YbTc<sub>2</sub> in P6<sub>3</sub>/mmc, #194 / PBEsol / volume: 17.3 Å3/atom
InGa2Se4 in P-3m1 / TASK / calculated TASK band gap indirectness (E<sub>dir</sub> − E<sub>g</sub>): 0.00 eV
La<sub>6</sub>Ag<sub>3</sub>ZnIn<sub>3</sub>Se<sub>16</sub> in R3c, #161 / r2SCANh / formation energy per atom: -1.50 eV/atom
CsZnInTe3 in C2/c / r2SCAN / formation energy per atom: -0.81 eV/atom
Li2MnF4 in P4122, (210) surface / r2SCAN+U / surface energy: 0.64 J m⁻²
MgZn<sub>2</sub>Sb<sub>3</sub> in P2<sub>1</sub>/c, #14 / r2SCAN / compression modulus: 41 GPa
ordered Ga<sub>0.2</sub>Al<sub>0.8</sub>P in P6<sub>3</sub>mc, #186, spin-paired calculation / r2SCAN+rVV10 / density: 2.71 g/cm³ / cohesive energy (E<sub>coh</sub>): 4.25 eV/atom
YFe<sub>3</sub>RhAs<sub>12</sub> in P2/c, #13 / r2SCAN / volume: 17.0 Å3/atom
CaCr<sub>2</sub>O<sub>7</sub> (calcium bichromate) in P2<sub>1</sub>, #4 / DD-r2SCANH / calculated VBM–CBM gap: 6.35 eV
AuAlO<sub>2</sub> in P6<sub>3</sub>/mmc, #194, temperature: 300 / Boltzmann equation in PET-MAD, on a structure that the potential relaxed and DFT didn't / relative weight of the Wigner coherence term in κ<sub>lat</sub> at 300 K (BTE with an ML interatomic potential): 0.45 % / τ<sub>4ph</sub>⁻¹/τ<sub>tot</sub>⁻¹ for heat-carrying phonons at T = 300 K (machine-learned potential, Boltzmann equation): 9.3 % / phonon mean-free-path at a normalised accumulated thermal conductivity of 0.5 at 300 K (Peierls–Boltzmann equation, ML interatomic potential): 69.5 nm / 300 K lattice thermal conductivity (LTC) along a from the Peierls–Boltzmann equation using a machine-learned potential: 45.05 W/m-K / lattice thermal conductivity along the b axis at 300 K from the Boltzmann transport equation with a machine-learning potential: 45.05 W/m-K / c-axis phonon thermal conductivity κ<sub>ph</sub> at T = 300 K (Boltzmann transport equation, MLFF): 41.82 W/m-K
trigonal AlBe3AgO5 in P-3m1 / r2SCAN / volume: 8.5 Å3/atom
TaMoCN in P3m1 / r2SCAN / formation energy per atom: -0.71 eV/atom
LiIn<sub>2</sub>AsS<sub>2</sub> in I-4m2, #119 / HSE06 / calculated VBM–CBM gap: 1.55 eV
LaSm<sub>3</sub>O<sub>4</sub>Te<sub>2</sub> in P4mm, #99, temperature: 300 / Boltzmann equation in PET-OMat, on a structure that the potential relaxed and DFT didn't / mean LTC at 300 K (phonon Boltzmann equation, machine-learned force field): 6.78 W/m-K / lattice thermal conductivity along the most conductive direction at 300 K from the Boltzmann transport equation with a machine-learned potential: 9.11 W/m-K / phonon thermal conductivity κ<sub>ph</sub> in the direction where it is lowest, from the Boltzmann equation with an ML potential at 300 K: 2.12 W/m-K / max-to-min anisotropy ratio of the phonon thermal conductivity at 300 K from BTE calculations with a machine-learned force field: 4.31 / Tr(κ<sub>L</sub>)/3 of the isotope-pure crystal at 300 K from the phonon Boltzmann equation with an ML interatomic potential: 6.96 W/m-K / mean ratio of phonon linewidth to phonon frequency at 300 K from the Boltzmann equation with MLIP force constants: 1.44 %
LiZr<sub>2</sub>RhIrCuSn<sub>2</sub> in R3m, #160, temperature: 600, carriers: holes, doping: 19 / r2SCAN / hole drift mobility along the second-best axis at T = 600 K from AMSET: 13 cm²/Vs / Fröhlich scattering fraction for holes in the impurity-free crystal at 600 K: 91 % / polar optical phonon scattering rate of holes in the pure crystal at 600 K: 105.7 per ps / μ<sub>p</sub> from AMSET at 600 K and 10¹⁹ holes/cm³: 12 cm²/Vs / AMSET-predicted p-type electrical conductivity at a carrier density of 10¹⁹ cm⁻³ and T = 600 K: 19 S/cm / p-type PF_max (AMSET, best axis, 600 K): 76.9 μW/(cm K²)
CoNi<sub>4</sub>(001) surface in I4/m, #87 / r2SCAN / surface energy: 2.52 J m⁻²
FeSi<sub>2</sub> (iron disilicide) in Cmce, #64 / HSE06 / calculated E<sub>g</sub> (direct): 1.69 eV; vs measured: smallest direct gap = 0.87 eV (β, 77 K, optical measurements)
Sr3Mg3Pt5TiO18 in P312 / r2SCAN / magnetization M: 0.00 μB/atom
Hf<sub>2</sub>TiO<sub>6</sub> in P4<sub>2</sub>/mnm, #136 / r2SCAN+U / density: 7.81 g/cm³ / signed distance to the hull of all other phases (positive above): 47 meV atom⁻¹
half-Heusler TiNiSb / r2SCAN+rVV10 / magnetization M: 0.00 μB/atom
CoTiN<sub>2</sub> in I-42d, #122 / r2SCAN / volume: 11.4 Å3/atom
TmTa<sub>5</sub>B<sub>12</sub> in P6/mmm, #191 / r2SCAN / formation energy per atom: -0.74 eV/atom
SrC<sub>6</sub> in P6<sub>3</sub>/mmc, #194 / r2SCAN / magnetization M: 0.00 μB/atom
YPO<sub>4</sub> (yttrium orthophosphate) in I4<sub>1</sub>/amd, #141, temperature: 300 / Boltzmann equation in PET-MAD, on a structure that the potential relaxed and DFT didn't / mean LTC at 300 K (phonon Boltzmann equation, machine-learned force field): 16.54 W/m-K / lattice thermal conductivity along the most conductive direction at 300 K from the Boltzmann transport equation with a machine-learned potential: 24.11 W/m-K / phonon thermal conductivity κ<sub>ph</sub> in the direction where it is lowest, from the Boltzmann equation with an ML potential at 300 K: 12.75 W/m-K / max-to-min anisotropy ratio of the phonon thermal conductivity at 300 K from BTE calculations with a machine-learned force field: 1.89 / Tr(κ<sub>L</sub>)/3 of the isotope-pure crystal at 300 K from the phonon Boltzmann equation with an ML interatomic potential: 16.57 W/m-K / mean ratio of phonon linewidth to phonon frequency at 300 K from the Boltzmann equation with MLIP force constants: 0.96 %; vs measured: thermal conductivity = 12.02 W/(m K) (polycrystal, 98% dense, 293 K, from thermal diffusivity and specific heat)